## Bi3 Ho1 O18 Si6 (P3), nonmagnetic calculation
r2SCANh results
volume per atom: 13.4 Å³/atom

## Sc3TaN4 (Cmmm)
DFT-r2SCAN results
volume per atom: 11.0 Å³/atom

## C1 V2 (P$\bar{3}$m1)
r2SCAN+rVV10 results
volume per atom: 10.7 Å³/atom
measured: C1 V2 (Pbcn): volume 10.99 Å³/atom (diffraction)

## dolomite-type BaSn(BO$_3$)$_2$
DFT-HSE06 results
volume per atom: 12.9 Å³/atom

## Ba2 Bi2 O5 (P2$_1$/c)
DFT-r2SCAN results
volume per atom: 18.9 Å³/atom

## Ba1 Cd1 O2 (Pnma)
DFT-r2SCAN results
volume per atom: 16.9 Å³/atom
measured: volume 16.86 Å³/atom (diffraction)

## Cr1 Ga4 (Im$\bar{3}$m)
DFT-r2SCAN results
volume per atom: 17.6 Å³/atom

## Bi1 Sc4 Te3 (P6$_3$/mmc)
r2SCAN+rVV10 results
volume per atom: 25.8 Å³/atom

## Au32 O1 (Pm$\bar{3}$m), nonmagnetic calculation
DFT-r2SCAN results
volume per atom: 17.4 Å³/atom

## Ga20 Nb1 O48 Sc11 (F222)
DFT-r2SCAN results
volume per atom: 10.7 Å³/atom

## Al5 Ca2 Rh3 (Ibam)
DFT-r2SCAN results
volume per atom: 18.0 Å³/atom

## Ir2 Li1 Pr2 (Immm)
DFT-PBEsol results
volume per atom: 21.0 Å³/atom